Computed values

| Crystal | Symmetry | Case | expt. | Functional | Remark | Calculated VBM–CBM gap [eV] |
|---|---|---|---|---|---|---|
| GeSb2Se2Te2 | - | atomically thin sheet, both in-plane lattice constants changed by +3.6% | - | DFT-PBE | doubtful: the gap is so narrow that the bands may be crossed or inverted | 0.0 |
| sillimanite (Al2SiO5) | Pnma | +0.8% biaxial strain in the (100) plane | unstrained Al2SiO5 (Pnma): band gap = 9.1 eV (single crystal, XPS valence edge plus core-level electron energy loss onset) | mBJ | - | 7.2 |
| EuCo2Al9 | P6/mmm, No. 191 | under uniaxial strain of +4.5% in the [1-100] direction, other dimensions fixed | - | DFT-PBE | - | 0.0 |
| Mg3N2O8 | P21/c, No. 14 | - | - | DFT-PBEsol | - | 5.0 |
| tungsten triselenide | P4/ncc, No. 130 | -1.5% (001) biaxial strain, out-of-plane dimension fixed | - | r2SCAN+rVV10 | - | 0.5 |
| Pt3Ge5S3Se5 | - | sheet | - | HSEsol | - | 0.0 |
| Mn2Ni4ZnSi | R-3m, No. 166 | - | - | optB88-vdW | - | 0.0 |
| α-quartz silica | P3221, No. 154 | +2.4% (0001) biaxial strain, out-of-plane dimension fixed | unstrained SiO2 (quartz, P3121): band gap = 9.0 eV (approximate) | HSE06@PBE | - | 7.5 |
| scandium nitride | P-6m2, No. 187 | - | ScN (rock salt, Fm-3m): band gap = 1.2 eV (ARPES) | DFT (r2SCAN) | - | 0.2 |
| zincblende aluminum nitride | - | - | band gap = 5.34 eV (zinc blende, indirect) | B3PW91 | - | 5.0 |
| InPS4 | I-4, No. 82 | - | band gap = 3.44 eV | HSE06@PBE | - | 3.4 |
| Na12Hg2CuAgO8 | Amm2 | - | - | DFT-PBE | - | 0.4 |